YNbPtZn [#6] (-1% (001) biaxial strain) was studied in DFT (PBE), where its longest distance from Nb to its first shell of neighbours equals 3.377 Å and its strain normal to the (001) plane equals 1.174 %.

In experiments on Pd (Fm-3m), the bulk modulus is 176 GPa (polycrystal). palladium [#225] was studied in GFN1-xTB (tight binding), where its bulk modulus equals 150 GPa.

LuNi5 [#191] (-1.2% (11-20) biaxial strain) was studied in revPBE, where its magnetic moment equals 0.21 μB/atom.

MoHf2C3 [#186] was studied in DFT (PBE), where its density of states within about 0.4 eV of the Fermi level equals 0.656 states/eV per atom.

Within DFT (PBEsol), ZrMoO4 [#4] (+4.5% strain along the [001] axis, no transverse cell relaxation) is found to have a density of states within about 0.4 eV of the Fermi level of 0.402 states/eV per atom and a uniaxial stress, positive in tension of 14.95 GPa.

In2GaAlAs4 [#111] was studied in B3LYP, where its calculated smallest direct gap equals 1.173 eV.

Within DFT (PBE), MnFeCoNi5 [#25] is found to have a magnetic moment of 1.30 μB/atom.

Within DFT (PBEsol), ordered NaCl0.8Br0.2 [#166] (-1.5% (0001) biaxial strain) is found to have a static dielectric constant of 5.8.

GaAlPSb [#25] (+2% (010) biaxial strain) was studied in DFT (PBEsol), where its volume equals 25.0 Å³/atom.

Within DFT (PBEsol), In4NPSb2 [#160] is found to have a density of 5.760 g/cm³, a mean distance to the nearest neighbour of 2.506 Å, a lattice constant a of 4.195 Å, a lattice constant c of 42.42 Å and a mean distance from the In site to its first shell of neighbours of 2.581 Å.

Within DFT (PBEsol), PbNb2O6 [R3] (remark: doubtful) is found to have an electron effective mass of 3.82 m_e.

nickel monoaluminide [#198] (at the lattice parameters of PtAl) was studied in DFT (PBEsol), where its density of states within about 0.2 eV of the Fermi level equals 0.374 states/eV per atom.

In the lab, unstrained TaP (I41md) shows a highest zone-centre phonon of 411 cm⁻¹ (single crystal, Raman at room temperature). Within DFT (PBE), tantalum monophosphide [#109] (sheared by +1.12% between the [100] and [001] axes) (remark: without LO-TO splitting) is found to have a highest zone-center phonon of 404 cm-1.

NiZnTi2O6 [#146] (-3% strain along the [1-100] axis, no transverse cell relaxation) was studied in WC (remark: doubtful), where its hole mass (harmonic mean over directions) equals 2.071 m_e.

TiMoC2 [#166] was studied in DFT (r2SCAN), where its density of states within about 0.2 eV of the Fermi level equals 0.316 states/eV per atom and its mean Fermi velocity equals 5.466 10⁵ m/s.

Mg3CrAu10Hg2 [#25] was studied in DFT (PBE), where its largest spin moment on one atom equals 3.560 μB.

When CrP (MnP type, Pnma) is measured, the density is 5.46 g/cm³ (powder, direct density measurement). Within DFT (PBE), chromium(III) phosphide [#194] is found to have a density of 5.610 g/cm³, a mean distance to the nearest neighbour of 2.324 Å, a lattice constant a of 3.076 Å, a lattice constant c of 5.993 Å and a mean distance from the P site to its 6 nearest neighbours of 2.324 Å.

Within DFT (PBE), magnesium germanium nitride [#156] is found to have a shear modulus (Hill average) of 69.99 GPa, a Young's modulus (Hill average) of 177.5 GPa, an elastic constant C11 of 233.6 GPa, an elastic constant C12 of 88.52 GPa, an elastic constant C13 of 59.08 GPa and an elastic constant C33 of 268.0 GPa.

MgZn5O6 [#156] (+2% strain along the [1-100] axis, no transverse cell relaxation) was studied in DFT (PBEsol) (remark: doubtful), where its uniaxial stress, positive in tension equals 3.999 GPa.

HfTiVN3 [P3m1] (+1.6% biaxial strain in the (11-20) plane) was studied in DFT (PBE) (remark: doubtful), where its volume equals 10.3 Å³/atom.

Ca3Mn7BC [#164] was studied in DFT (PBE), where its formation energy equals 0.18 eV/atom.

Hf4CN [#13] was studied in DFT (PBE), where its volume equals 16.1 Å³/atom.

Within LDA (VWN), gamma-TiCu [#129] (+1.6% uniaxial strain parallel to [100]) is found to have a density of states within about 0.2 eV of the Fermi level of 0.631 states/eV per atom and a mean Fermi velocity of 3.768 10⁵ m/s.

SnSiO4 [Cmmm] (+0.5% biaxial strain in the (001) plane) was studied in DFT (PBEsol), where its lattice constant a equals 6.307 Å, its lattice constant b equals 6.469 Å, its lattice constant c equals 2.947 Å, its density equals 5.823 g/cm³, its mean distance to the nearest neighbour equals 1.844 Å and its shortest distance from Si to its first shell of neighbours equals 1.770 Å.